Q: What does r²SCAN give for Ca1 Cs3 F9 Hg2 [P-3m1]?
A: The electron band mass is 0.56 m₀.

Q: What does r²SCAN give for N2 O1 Zr2 [P1]?
A: The effective electron mass at 3° to the [011] direction is 0.61 m₀, the effective electron mass at 2° to the [110] direction is 0.77 m₀ and the effective electron mass at 2° to the [101] direction is 0.79 m₀.

Q: What does r2SCAN+rVV10 give for C28H34N8O4Se2 [P-1]?
A: The electron effective mass for density of states calculations is 8.7 m₀, the effective density of states in the conduction band at 300 K is 6.4e+20 cm^-3, the ΔE to next CB is 0.00 eV, the effective hole mass is 7.4 m₀, the density of states effective mass of holes is 6.1 m₀ and the N_V (300 K) is 3.8e+20 cm^-3.

Q: What does r²SCAN give for As1 Pd2 Sb1 Sr1 [P4/nmm]?
A: The Pd 4d orbital occupancy per atom is 9.3, the occupied Pd 4d band center relative to the Fermi level is -3.31 eV, the Sb 5s orbital occupancy per atom is 1.6, the occupied Sb 5s band center relative to the Fermi level is -9.79 eV, the Sb 5p orbital occupancy per atom is 3.8 and the occupied Sb 5p band center relative to the Fermi level is -3.16 eV.

Task: estimate the r²SCAN result for Ga4 Nd1 Ni1 [Cmcm].
Answer: ħω_p (intraband, unscreened) 4.57 eV, smallest principal value of unscreened ħω_p 3.49 eV, lowest plasmon energy 14.27 eV, plasmonic quality factor −ε_1/ε_2 at 633 nm 0.14, α_s (opaque sample) 36 % and T_lum (film thickness 10 nm) 17 %

Experiment gives Ar (Fm-3m) a band gap of 14.15 eV.
Q: What does r2SCAN+SOC give for fcc Ar?
A: The SOC-corrected r2SCAN band gap is 9.58 eV.

Q: What does r²SCAN give for the 119Sn Mössbauer spectrum of SrCoSn3 [I4mm]?
A: The site-averaged isomer shift δ_IS (CaSnO3 or SnO2 reference) is 2.15 mm/s.

Q: What does r2SCAN+rVV10 shifted to the HSE06 gap give for Au1 Np1 Rb1 Te3 [Cmcm]?
A: The calculated absorption onset relative to the band gap is 0.48 eV, the photon energy at which the direct absorption coefficient reaches 10 μm⁻¹ is 1.64 eV, the direct optical absorption coefficient α at λ = 589 nm is 18 per μm and the theoretical maximum power conversion efficiency of a 0.5 μm thick solar cell from direct absorption is 20.1 %.

Task: estimate the HSE06 result for Bi1 Ni1 O6 U1 [P-3].
Answer: calculated minimum direct band gap 1.77 eV and calculated E_gap with SO coupling 1.37 eV

Task: estimate the r2SCAN+rVV10 result for N1 O1 Sn2 Sr6 [Fm-3m].
Answer: lightness (L*) 60, CIE 1976 a* coordinate -2, CIE b* -4 and chroma in the CIE L*a*b* colour space 4

Task: estimate the r2SCAN+rVV10 shifted to the HSE06 gap result for beta-Zn2(SeO3)Cl2.
Answer: photon energy at which the direct absorption coefficient reaches 1 μm⁻¹ 5.84 eV, calculated absorption onset relative to the band gap 0.17 eV, photon energy at which the direct absorption coefficient reaches 10 μm⁻¹ 6.01 eV, direct optical absorption coefficient α at λ = 589 nm 0.00 per μm and theoretical maximum power conversion efficiency of a 0.5 μm thick solar cell from direct absorption 0.0 %

Q: What does r²SCAN give for Mo1 Ti3 V1 [C2/m]?
A: The net magnetic moment μ is 0.00 μ_B/atom.

Q: What does r2SCAN+rVV10 give for Te3 V2 [C2/m]?
A: The shortest V–Te bond length is 2.73 angstrom.

Task: estimate the r²SCAN result for Ir [R-3m].
Answer: average QTAIM atomic volume of Ir 14.8 Å3

Q: What does r2SCAN shifted to the HSE06 gap give for SrGeO3 [P-1]?
A: The photon energy at which the direct absorption coefficient reaches 1 μm⁻¹ is 5.43 eV, the calculated absorption onset relative to the band gap is 0.18 eV, the photon energy at which the direct absorption coefficient reaches 10 μm⁻¹ is 6.31 eV, the direct optical absorption coefficient α at λ = 589 nm is 0.00 per μm and the theoretical maximum power conversion efficiency of a 0.5 μm thick solar cell from direct absorption is 0.0 %.

Q: What does r²SCAN give for P2 S1 Y3 [Immm]?
A: The spectral reflectance R(λ) at 450 nm is 28 %, the spectral reflectance R(λ) at 550 nm is 25 %, the spectral reflectance R(λ) at 633 nm is 21 % and the spectral reflectance R(λ) at 650 nm is 19 %.

Task: estimate the r²SCAN result for LaPt2In [R-3m].
Answer: small-sphere absorption in water over the 400–700 nm range 19 μm²/μm³ and small-sphere absorption in water over the 700–1350 nm range 6.3 μm²/μm³

Task: estimate the r2SCAN+rVV10 result for ordered Sr0.5Ca0.5Se [R-3m].
Answer: energy separation between the two highest valence bands 0.00 eV

Task: estimate the r²SCAN result for BaSrMgSi2O7 [P21].
Answer: heat of formation -3.23 eV atom⁻¹

Experiment gives Cl4 Si1 (phase not stated) a density of 1.9 g/cm³ (176 K).
Task: estimate the r2SCAN+rVV10 result for Cl4 Si1 [P2_1/c].
Answer: E_hull 0.0 meV atom⁻¹, atomisation energy per atom 3.51 eV atom⁻¹ and density 2.06 g/cc

Q: What does r²SCAN give for Ba2 Cu6 Ga1 Pt1 [R-3m]?
A: The Ba 5p orbital occupancy per atom is 6.0, the occupied Ba 5p band center relative to the Fermi level is -14.12 eV, the Pt 5d orbital occupancy per atom is 9.3, the occupied Pt 5d band center relative to the Fermi level is -3.19 eV, the Cu 3d orbital occupancy per atom is 9.8 and the occupied Cu 3d band center relative to the Fermi level is -3.12 eV.

Q: What does r²SCAN give for SrLaIn2 [Pmmm]?
A: The lightness (L*) is 82, the CIE 1976 a* coordinate is -4, the CIE b* is 5 and the chroma in the CIE L*a*b* colour space is 6.

Task: estimate the r2SCAN+rVV10 shifted to the HSE06 gap result for Pa1 Pu2 Rb2 Se6 [C2/m].
Answer: calculated absorption onset relative to the band gap 0.02 eV, photon energy at which the direct absorption coefficient reaches 10 μm⁻¹ 2.24 eV, direct optical absorption coefficient α at λ = 589 nm 0.00 per μm and theoretical maximum power conversion efficiency of a 0.5 μm thick solar cell from direct absorption 11.0 %

Task: estimate the r2SCAN+U result for Li2 O8 P2 W1 [P2_1/c].
Answer: mean Bader effective charge Q_B of Li 0.91 e, mean Bader effective charge Q_B of W 2.62 e, mean Bader effective charge Q_B of P 3.89 e and mean Bader effective charge Q_B of O -1.53 e